Computed values

Calculations on RbYS2 (R-3m, rhombohedral) (-1% equibiaxial strain in (11-20)) with PET-OMAD-S (machine-learned potential) yield a V/N of 26.0 Å³/atom. In the lab, unstrained RbYS2 (R-3m) shows a volume of 26.95 Å³/atom (302 K, diffraction).
With DFT (PBEsol), we obtain for MgZnSnO4 (Imma, orthorhombic) (+2.4% (001) biaxial strain, out-of-plane dimension fixed) an average distance from each atom to its closest neighbor of 2.033 angstrom, a minimum distance from Zn to its nearest neighbors of 2.117 angstrom and a distance from zinc to the furthest atom in its first coordination sphere of 2.146 angstrom.
Calculations on MgCd2ZnO4 (Amm2, orthorhombic) with MACE-MPA-0 (machine-learned potential) (remark: without LO-TO splitting) yield a maximum zone-center phonon frequency (no LO-TO splitting) of 486 cm⁻¹.
With DFT (PBEsol), we obtain for HfZr2TiN4 (Pmm2, orthorhombic) (+2% equibiaxial strain in (001)) a calculated band gap of 0.00 eV.
With TPSS, we obtain for TiSiC2 (P6_3mc, hexagonal) (remark: doubtful: it includes the strain energy of another functional's geometry) a formation energy of -0.20 eV/atom.
With PET-OMat-S (machine-learned potential), we obtain for Ba3SeTe2 (P-6m2, hexagonal) a lowest optical-branch frequency at the BZ center (negative for an imaginary mode) of 38.74 cm⁻¹.
Calculations on Mo4Co3Ni5Sn4 (P-43m, cubic) with SevenNet-0 (machine-learned potential) yield a lowest optical-branch frequency at the BZ center (negative for an imaginary mode) of -71.94 cm⁻¹.
Calculations on Mg3ZnS4 (P-6m2, hexagonal) with DFT (PBEsol) yield a calculated minimum direct band gap of 1.617 eV.
Calculations on Ba2TiTaO6 (Fm-3m, cubic) with DFT (PBE) yield a formation energy of -3.07 eV/atom.
With DFT (PBE), we obtain for Pb2Ti2P3Cl3 (P-6m2, hexagonal) a formation energy of -0.61 eV/atom.
Calculations on SnGe3Br8 (P-6m2, hexagonal) with rev-vdW-DF2 yield a formation energy of -0.71 eV/atom.
With SevenNet-l3i5 (machine-learned potential), we obtain for LaAlGe (I4_1md, tetragonal) a B0 of 77 GPa.
Calculations on Pr2O3 (P-3m1, trigonal) (+0.5% uniaxial strain parallel to [0001]) with DFT (PBEsol) yield a unit-cell edge length a of 3.776 angstrom, a cell parameter along the c axis of 5.887 angstrom, a mass density of 7.535 g/cm³, an average distance from each atom to its closest neighbor of 2.342 angstrom, a minimum distance from O to its nearest neighbors of 2.276 angstrom and a distance from oxygen to the furthest atom in its first coordination sphere of 2.607 angstrom. As measured, unstrained Pr2O3 (hexagonal La2O3 type, P-3m1) has a = 3.851, c = 5.996 Å. As measured, unstrained Pr2O3 (hexagonal, P-3m1) has a density of 7.07 g/cm³ (printed as relative density).
With DFT (PBEsol), we obtain for Ti4Pd7Ge6 (Im-3m, cubic) a formation energy of -0.58 eV/atom.
Calculations on NbZrCrN3 (I4mm) with SevenNet-0 (machine-learned potential) (remark: not the ground state) yield a c44 of 53.39 GPa, a VRH Poisson's ratio of 0.341, a polycrystalline P-wave velocity of 7.456 km/s, a transverse elastic wave velocity in the polycrystal of 3.659 km/s and a Debye temperature ΘD from the average sound velocity of 554.7 K.
Calculations on Mg2AsI (R3m, rhombohedral) with DFT (PBE) yield a c33 of 12.57 GPa, a c44 of 4.01 GPa, a VRH Poisson's ratio of 0.294, a polycrystalline P-wave velocity of 2.929 km/s, a transverse elastic wave velocity in the polycrystal of 1.583 km/s and a Debye temperature ΘD from the average sound velocity of 163.7 K.